Computed values

Formula	Space group	System	experiment	Functional	Average volume per atom [Å3/atom]
rhombohedral SnSi7C2Ge6	R3m	+0.8% (0001) biaxial strain	-	PET-OMat-S (machine-learned potential)	19.9
rhombohedral Sn2Pb3S2Se3	R3m	-	-	PET-OMat-S (machine-learned potential)	28.0
B5PAs2Sb2	Imm2	-	-	mBEEF	14.8
monoclinic Y3GaSe2	C2/m	-	-	r²SCAN	24.8
PdCu	R-3m	at 3 GPa	PdCu (Pm-3m) at ambient pressure: volume 13.34 Å³/atom (diffraction)	GGA-PBEsol	12.9
tetragonal InPd6Te	P4/mmm	uniaxial [110] strain of +2%	-	r2SCAN+SOC	16.4
orthorhombic Zr2MnCu	Immm	-3% (001) biaxial strain	-	r²SCAN	16.2
Ti8Ge	I4/mmm	-	-	GGA-PBEsol	16.1
hexagonal LiInC	P63/mmc	-	-	GGA-PBEsol	14.7
monoclinic VPtGe	P21/m	-	-	DFT-LDA	14.0
monoclinic Mg2PbZnTe4	Pm	-	-	SevenNet-l3i5 (machine-learned potential)	35.9
Sn5STe4	R-3m	+1% biaxial strain in the (10-10) plane	-	r²SCAN	31.0